compound	space group	case	functional	remark	result	experimental value
(1 0 0) ordered Sc0.75In0.25N surface	I4/mmm	11.3 Å thick layer	LDA	-	ionization energy 4.31 eV	-
Si4Ge3C	P-43m	neutral C monovacancy, 64-atom cell, μi = μi(pure element)	PET-OMat-S (machine-learned potential)	-	defect formation energy 1.52 eV	-
ordered Bi2Te1.5S1.5	-	2D slab	LAK	doubtful: it includes the strain energy of another functional's geometry	energy of mixing from Bi2Te3 and Bi2S3 as such sheets 43.97 meV/atom	-
(1 0 1) Bi2O2Te surface	I4/mmm	7.6 Å thick layer	PBEsol+D3(BJ)	-	ionization energy 4.06 eV	-
Al2PAs	R3m	-	PBE+D3(BJ)	doubtful: it includes the strain energy of another functional's geometry	energy of formation -0.50 eV/atom	-
NiRu2Si6	Immm	-	r2SCAN	-	density of states within about 0.2 eV of the Fermi level 0.301 states/eV per atom	-
InScO3	R32	neutral Sc on the In site, 40-atom supercell	PBEsol	-	mean outward shift of the defect site's first shell of neighbours -0.053 Å; largest shift of a host atom 0.070 Å	-
(1 0 0) La4N2Se3 surface	Pnnm	10.8 Å thick layer	PBEsol	-	calculated smallest direct gap 0.851 eV	-
ordered AlP0.4As0.6	Cm	neutral As monovacancy (site 1 of 3), 30-atom cell, μi = μi(pure element)	PBE	doubtful: it includes the strain energy of another functional's geometry	defect formation energy 3.76 eV	-
(1 1 0) AlSb surface	F-43m	10.9 Å thick layer	HSE06@PBE	-	calculated band gap 1.15 eV	bulk AlSb (sphalerite, F-43m): band gap = 1.6 eV (298 K)
ordered In0.5Ga0.5P	Pm	Sn-on-P substitution (site 4 of 6), 1/12 substitution	PBE+D3	doubtful: it includes the strain energy of another functional's geometry	substitution energy 1.96 eV	-
Sb2Se3	Pnma	-	PBE	-	calculated smallest direct gap 0.842 eV	smallest direct gap = 1.22 eV
In2SiGeO7	Imma	-	PBE	-	mean distance from Si to its 6 nearest neighbours 1.812 Å	-
(11-20) WSiC2 surface	P3m1	4.6 Å thick layer	PBEsol	-	surface energy 2.25 J/m2	-
PdSn4	Ccce	(001) surface, 6.4 Å film	vdW-DF-cx	-	density of states within about 0.2 eV of the Fermi level 0.469 states/eV per atom	-
ordered CdS0.75Se0.25	P3m1	Au-on-Cd substitution (site 4 of 4), 25% Au-doped	RPBE	doubtful	net spin moment of the cell 0.132 μB; largest spin moment on one atom 0.048 μB	-
VAg3O4	C2/c	-	PBEsol	-	volume 14.0 Å³/atom	volume = 14.58 Å³/atom (100 K, diffraction)
(1 0 0) monoclinic GaInO3 surface	C2/m	19.1 Å thick layer	r2SCAN	-	surface energy 0.59 J/m2	-
ordered Si0.5Ge0.5	P-6m2	Fe-on-Si substitution, 1/18 substitution	RPBE	-	net spin moment of the cell 1.915 μB; largest spin moment on one atom 2.041 μB	-
ordered Cs0.5Li0.5Br	P4/nmm	neutral Li monovacancy, 32-atom cell, μi = μi(pure element)	PET-OMat-S (machine-learned potential)	-	defect formation energy 2.91 eV	-
Cu2NiSn	P21/m	-	AM05	-	volume 13.4 Å³/atom	Cu2NiSn (Fm-3m): volume = 13.26 Å³/atom (diffraction)
Si2CGe	R3m	(11-20) surface, 6.7 Å film	PBEsol	-	mean distance to the nearest neighbour 2.006 Å; distance between the film's outermost nuclei 6.710 Å; shortest distance between two atoms 1.832 Å	-
In2AgIrBa	I4mm	Pd-on-Ag substitution, 1/5 substitution	PBEsol	-	density of states within about 0.4 eV of the Fermi level 0.603 states/eV per atom	-
Ti3WSi3Ge	Pm	Al-on-Si substitution (next to 4 Ge, 2 Si, 4 Ti and 2 W), 8.33% Al-doped	r2SCAN	-	lattice constant a 4.890 Å; lattice constant b 3.003 Å; lattice constant c 8.224 Å; mean distance from the doped site to its 12 nearest neighbours 2.791 Å; change in volume per atom 0.386 %	-
In2GaP2As	Imm2	-	PBEsol	-	volume 24.4 Å³/atom	-
TaC	-	slab model of the (110) surface, ~10 Å thick, outermost Ta replaced by Nb	PW91	-	density of states within about 0.2 eV of the Fermi level 0.363 states/eV per atom	-
wurtzite ZnO	P63mc	neutral Zn vacancy, 36-atom cell	PBE	-	mean outward shift of the defect site's first shell of neighbours 0.216 Å; largest shift of a host atom 0.280 Å	-
Al5GaPAs5	Pm	neutral Ga on the Al site (site 1 of 5), 24-atom cell, μi = μi(pure element)	LDA	doubtful: it includes the strain energy of another functional's geometry	defect formation energy 0.38 eV	-
Zn3Be3Se3Te2S	P31m	-	MACE-MPA-0 (machine-learned potential)	-	bulk modulus 61 GPa	-
(0 1 0) VTiO4 surface	Cmmm	6.5 Å thick layer	PBE	-	net moment 0.17 μB/atom	-
(1 0 0) ordered Sn0.5Si0.5O2 surface	Pmn21	4.4 Å thick layer	PBEsol	-	mean distance to the nearest neighbour 1.738 Å; distance between the film's outermost nuclei 4.622 Å; shortest distance between two atoms 1.550 Å	-
HfZr2CN2	P-3m1	-	PBEsol	-	elastic constant C33 446.4 GPa; elastic constant C44 197.1 GPa; Poisson's ratio (Hill average) 0.225; longitudinal speed of sound in a polycrystal 7.288 km/s; transverse speed of sound in a polycrystal 4.340 km/s; elastic Debye temperature 624.9 K	-